Compound & Symmetry & System & Theory & Average volume per atom [Å^3/atom] & measured \\
\hline
hexagonal Cs₆AgAuS₂ & P6̄m2 & - & TM & 49 & - \\
tetragonal HfTa₂N & P4/nmm & - & HSE12s+SOC & 15 & - \\
La3Au2Si4 & C2/m & - & GGA-PBEsol & 22 & - \\
Zn2AlBiO6 & R3 & - & GGA-PBEsol & 11 & - \\
Sn6Ge5Si5 & P3m1 & +1% biaxial strain in the (0001) plane & GGA-PBEsol & 26 & - \\
monoclinic Ge₂H₄O₂SSe & Pc & - & r2SCAN+D3(BJ) & 14 & - \\
cubic Cu₃AsS₄ & P4̄3m & - & PET-MAD-S 1.6 (machine-learned potential) & 23 & Cu3AsS4 (Pmn21): volume = 18.46 Å³/atom (diffraction) \\
epsilon-Ni₃N & - & uniaxial strain ∥ [11̄00]: +0.5% & GGA-PBEsol & 9 & - \\
Er2TeS & R-3m & - & PET-OMat-S (machine-learned potential) & 24 & - \\
orthorhombic ordered Sn₀.₂₅Ge₀.₇₅S & Pmmm & - & GGA-PBEsol & 20 & - \\
BaPb3O4 & P-62c & - & GGA-PBEsol & 20 & - \\
trigonal CaBi₂O₆ & P3̄1m & +0.5% biaxial strain parallel to (101̄0) & PET-MAD-S 1.6+D3(BJ) (machine-learned potential) & 15 & - \\
orthorhombic Rb₂Ag₂ZrSe₄ & C222 & P = 2 GPa & r²SCAN & 28 & - \\
ScIn3AlN5 & Imm2 & - & HSE & 14 & - \\
tetragonal LaFeO₃ & P4/mbm & - & MACE-MPA-0 (machine-learned potential) & 12 & LaFeO3 (Pnma): volume = 12.11 Å³/atom (diffraction) \\
B2 VRu & Pm3̄m & P = 12 GPa & HSE & 13 & VRu (Pm-3m) at ambient pressure: volume = 13.37 Å³/atom (diffraction) \\
trigonal VSn₃S₄Te₄ & P3m1 & - & rVV10 & 27 & - \\
cubic Li₃AsO₄ & P4̄3n & - & GGA-PBEsol & 10 & - \\
tetragonal NaFeP & P4/nmm & P = 1.5 GPa & MACE-MPA-0 (machine-learned potential) & 16 & - \\
triclinic C₁₀H₁₀Cl₂HgN₆O₂ & P1̄ & P = 0.5 GPa & rVV10 & 11 & C10H10Cl2HgN6O2 (P-1) at ambient pressure: volume = 11.54 Å³/atom (298 K, diffraction) \\
tetragonal SrPbSn₂O₆ & I4̄2m & +3% biaxial strain parallel to (100) & r²SCAN & 14 & - \\
orthorhombic Y₂CrTeO₈ & Cmmm & - & GGA-PBEsol & 13 & - \\
monoclinic Ni₆PtPd & Cm & - & MACE-MPA-0 (machine-learned potential) & 12 & - \\
C9H3Cl2NO2S & C2/c & - & r2SCAN+D4 & 13 & volume = 13.11 Å³/atom (120 K, diffraction) \\
Rb2ZnF2I2 & I4/mmm & - & GGA-PBEsol & 26 & - \\
tetragonal W & I4/mmm & - & DFT-LDA & 16 & W (Im-3m): volume = 15.85 Å³/atom (diffraction) \\
In3AlP2Sb2 & C2 & - & PET-MAD-S 1.6+D3(BJ) (machine-learned potential) & 28 & - \\
chlorothiazide (C₇H₆ClN₃O₄S₂) & P1 & - & r2SCAN+D3(BJ) & 11 & volume = 11.34 Å³/atom (130 K, diffraction) \\
Pt2AuSn4 & R-3m & +1% biaxial strain in the (0001) plane & r²SCAN & 22 & - \\
orthorhombic H₅NCl₂ & Imm2 & - & vdW-DF2 & 14 & - \\
orthorhombic InGe₂Te₃ & Immm & +1.5% biaxial strain parallel to (001) & GGA-PBEsol & 27 & - \\
triclinic C₂₄H₁₅F₆O₈PSe₈ & P1̄ & - & SevenNet-l3i5+D3(BJ) (machine-learned potential) & 12 & - \\